When K0.5Bi0.5TiO3 (alloy, tetragonal, P4mm) at ambient pressure is measured, the density is 5.77 g/cm³ (ceramic, 298 K, X-ray density, powder XRD Rietveld). r2SCAN meta-GGA gives KBiTi2O6 (Fm-3m, no. 225) (at 6 GPa) a length of lattice vector a of 7.708 Å, a density ρ of 6.379 g/cc, an average nearest-neighbor distance of 2.087 Å, a distance from potassium to the closest atom in its first coordination shell of 2.725 Å, a first-shell K bond distance (max.) of 2.725 Å and a volume strain εV of -2.855 %. PET-OMAD-S (machine-learned potential) predicts that AgGaSSe (C2, no. 5) (C2 order) has an aggregate shear-wave velocity VS of 1.844 km s⁻¹ and an elastic-constant Debye temperature TD of 218.9 K. DFT (PBE) predicts that Ba2ScSbO6 (P4/mmm, no. 123) has an electron effective mass m* of 0.36 m₀. PET-OMat-S (machine-learned potential) predicts that InGa2Al3N6 (Cm) has an average volume per atom of 12 A^3/atom. PBE+SOC predicts that an atomically thin sheet of NbW2S3Se3 has a mean density of states in a window of roughly ±0.2 eV centred on EF of 0.389 states/eV per atom. DFT (PBEsol) predicts that MgZn2O3 (P3m1, no. 156) has an average volume per atom of 12 A^3/atom. DFT (PBE) predicts that L10 NiZn (P4/mmm) (+1% uniaxial strain along [110], other dimensions held) has an average nearest-neighbor distance of 2.526 Å, a distance from zinc to the closest atom in its first coordination shell of 2.526 Å and a first-shell Zn bond distance (max.) of 2.729 Å. HSE06@PBE gives Sn3GeO8 (Cmmm, no. 65) (-3% uniaxial strain along [001]) a calculated electronic band gap of 2.6 eV. DFT-LDA gives CuAu-ordered InGaSb2 (P-4m2) a formation energy per atom of -0.1 eV atom⁻¹. PET-MAD-S 1.6 (machine-learned potential) gives GeScInTe4 (I-4m2, no. 119) a lowest ω_opt(Γ) (< 0 if imaginary) of -77.45 cm^-1. PET-MAD-S 1.6 (machine-learned potential) predicts that Cu2In3 (C2/m) has a formation energy per atom of 0.1 eV atom⁻¹. GFN1-xTB (tight binding) gives Al4P3As (Cm, no. 8) a lowest ω_opt(Γ) (< 0 if imaginary) of 73.18 cm^-1. DFT (PBE) gives Cd2AsF (P-6m2, no. 187) a lowest ω_opt(Γ) (< 0 if imaginary) of -33.85 cm^-1. DFT (PBEsol) gives Pb2HfZrO6 (I4mm) (+1% biaxial strain in the (110) plane) an electron effective mass m* of 0.33 m₀. HSE06 hybrid DFT predicts that In2AlP3 (P3m1, no. 156) (-0.8% uniaxial strain along [0001]) has a calculated minimum direct band gap of 1.960 eV. DFT (PBEsol) predicts that Cu2TlSe2O10 (C2/m) (+3% biaxial strain in the (001) plane) (remark: doubtful) has a lattice parameter c of 8.705 Å and a lattice strain Δd/d0 of the (001) planes of -3.376 %. r2SCAN meta-GGA predicts that Ni3SeO6 (P21/c) has a magnetic moment of 0.2 μB/atom. r²SCAN+rVV10 gives MoTeO6 (Pmn21) (remark: doubtful: it includes the strain energy of another functional's geometry) a formation energy per atom of -1.4 eV atom⁻¹. RPBE gives TaNbSb2 (Imm2, no. 44) a formation energy per atom of 0.0 eV atom⁻¹. In experiments on unstrained LaSc3B4O12 (Cc), the volume is 11.10 Å³/atom (diffraction). PET-OMat-S (machine-learned potential) gives β-LaSc3B4O12 (-1% uniaxial strain along [1-100]) an average volume per atom of 11 A^3/atom. Measurements on MoSSe (P3m1) find an optical gap of 1.68 eV (film, 1 layer, photoluminescence). GFN1-xTB (tight binding) gives MoSSe (P3m1, no. 156) (+1.5% biaxial strain in the (0001) plane) (remark: doubtful: it relaxed to a cell whose proportions differ from the given one's by over 8%) a calculated electronic band gap of 0.3 eV. DFT (PBEsol) gives Ga5As2Sb3 (R3m, no. 160) (-2% biaxial strain in the (0001) plane) an elastic strain energy of 9.150 meV/atom and an average in-plane normal stress (+ tensile, − compressive) of -2.776 GPa. DFT (PBEsol) predicts that γ-Si3N4 (Fd-3m, no. 227) has a total-energy difference E − E_P63/m of 78.26 meV/atom. PET-MAD-S 1.6 (machine-learned potential) predicts that Sn2GeSi7 (Imm2, no. 44) has an average volume per atom of 23 A^3/atom. DFT (PBE) gives SrMg2P2 (P-3m1, no. 164) (remark: without LO-TO splitting) a highest phonon wavenumber at q = 0 (without LO–TO splitting) of 302 cm^-1. DFT-LDA gives In2YAlN4 (P3m1) an electron effective mass m* of 0.15 m₀. rev-vdW-DF2 gives HfSTe (P-3m1, no. 164) a mean density of states in a window of roughly ±0.2 eV centred on EF of 0.358 states/eV per atom. Measurements on unstrained LaGaO3 (orthorhombic perovskite, Pnma) find a band gap of 4.4 eV. HSEsol gives LaGaO3 (Imma, no. 74) (+1.5% biaxial strain in the (010) plane) a calculated electronic band gap of 5.0 eV. DFT (PBE) gives cubic Ba2BiTaO6 (Fm-3m) a length of lattice vector a of 8.666 Å, a density ρ of 7.762 g/cc and an average nearest-neighbor distance of 2.245 Å. DFT (PBE) predicts that ScAlN2 (P3m1, no. 156) (at 5 GPa) has an average volume per atom of 12 A^3/atom. AM05 predicts that SrMgNi4O8 (I-4m2, no. 119) (spins ferromagnetic) (remark: doubtful: it includes the strain energy of another functional's geometry) has a formation energy per atom of -1.2 eV atom⁻¹. PET-OMat-S (machine-learned potential) gives Li2TaNbO6 (R-3) (-2% biaxial strain in the (0001) plane) an average volume per atom of 11 A^3/atom.